Simulation summary

r2SCAN+rVV10 gives the (10-12) surface of ZrTiAl (P63/mmc) a surface energy of 2.12 J/m².

r2SCAN predicts that a Tm2CaSe4(001) slab (#62) has a surface energy of 0.41 J/m².

r2SCAN+rVV10 gives the (101) surface of Zn3Mo2O9 (P21/m) a surface energy of 0.56 J/m².

r2SCAN+rVV10 predicts that the (22-1) surface of TlCu2Te3 (Cc) has a surface energy of 0.52 J/m².

r2SCAN+rVV10 predicts that BaPbOTe (C2/m) has a density of 6.24 g/cm³, an energy above competing phases of 85 meV/atom and a cohesive energy of 4.36 eV/atom.

r2SCAN predicts that TaHoN2 (#62) has a volume of 12.4 Å³ per atom.

r2SCAN gives GaPu2 (#194) an energy of the cheapest swap of two unlike atoms of 1.15 eV.

r2SCAN+rVV10 gives a ZnGa(HPO4)(PO4)·2H2O(001) slab (#4) an ionization potential of 8.17 eV.

r2SCAN predicts that IrNi2 (#63) has an elongation of the equilibrium shape of 1.01, a flatness of the equilibrium shape of 1.02, a mean surface energy of the equilibrium shape of 2.29 J/m², a formation energy of a 5 nm particle of 0.253 eV per atom and a sphericity of the equilibrium shape of 0.93.

r2SCAN+U predicts that W2VAlO8 (#13) has a volume of 10.4 Å³ per atom.

r2SCAN gives a CoNiTe2(01-12) slab (#164) an adsorption energy of H2O by r2SCAN of -0.12 eV, an adsorption energy of NH3 by r2SCAN of -0.40 eV and an adsorption energy of H2O less that of NH3 by r2SCAN of 0.281 eV.

r2SCAN gives BaGe2O5 (#64) an electronic permittivity by r2SCAN of 3.77.

r2SCAN+rVV10 predicts that In2Mg2Te5 (#164) has a net magnetic moment of 0.00 μB per atom.

r2SCAN predicts that the (10-17) surface of Ti13Co8Al9 (R3m) has a surface energy of 2.36 J/m².

r2SCAN predicts that Ta2Bi4O11 (#2) has a static dielectric constant of 66.7.

r2SCAN+rVV10 gives AlTi2V2N3 (P63/mmc) a density of 5.18 g/cm³, an energy above competing phases of 9 meV/atom, a cohesive energy of 6.21 eV/atom and a states at Fermi level of 0.25 per eV per atom.

the study of adsorption in HSE06+D4 (starting from r2SCAN's structures) predicts that an ordered Mg0.25Zn0.75Se(100) slab (#215) has an adsorption energy of CO by HSE06+D4 of -0.25 eV.

r2SCAN+U+rVV10 predicts that Mn3Ni2O8 (#12) has a shear modulus of 81 GPa and a Young's modulus of 209 GPa.

As measured, LiGeTaO5 (C2/c) has a volume of 12.53 Å³/atom (293 K, diffraction). HSE06 predicts that LiGeTaO5 (#15) has a volume of 12.6 Å³ per atom.

r2SCAN+rVV10 gives Ga3SiCN3 (P3m1) a volume of 11.0 Å³ per atom.

r2SCAN+rVV10 predicts that the (2-1-12) surface of BaGeTeO6 (P312) has a surface energy of 1.00 J/m².

r2SCAN predicts that Cu3NaSb2 (#166) has a bulk modulus of 51 GPa.

r2SCAN gives AlZnRh2 (#123) a net magnetic moment of 0.00 μB per atom.

r2SCAN gives Ag2Ca3Cl8 (#12) a bulk modulus of 24 GPa.

HSE06 predicts that Cd4MnTe4Se (I-4) has a calculated band gap of 1.85 eV.

r2SCAN+rVV10 gives Ho4In3 (I4/mmm) a shear modulus of 30 GPa and a Young's modulus of 77 GPa.

the study of adsorption in HSE06+D4 (starting from r2SCAN's structures) gives a hexagonal Pd2Ge(11-21) slab an adsorption energy of H by HSE06+D4 of -0.68 eV.

r2SCAN+rVV10 predicts that a Ti3Sc2Si4(110) slab (#14) has a surface energy of 2.18 J/m².

HSE06 predicts that CaCrO4 (I41/amd) has a static dielectric constant of 8.5.

the study of a defect (r2SCAN, against HSE06's band edges) predicts that a N interstitial defect in ordered CdSe0.25S0.75 (#31) has a defect's formation energy in mid-gap, under the growth that favours it of 4.05 eV and an interstitial's formation energy in mid-gap, from its element of 3.02 eV.

r2SCAN+rVV10 gives Ti8O13 (#148) a volume of 11.4 Å³ per atom.

r2SCAN predicts that spinel MnCr2S4 (Fd-3m) has a density of 3.70 g/cm³ and a cohesive energy of 4.25 eV/atom.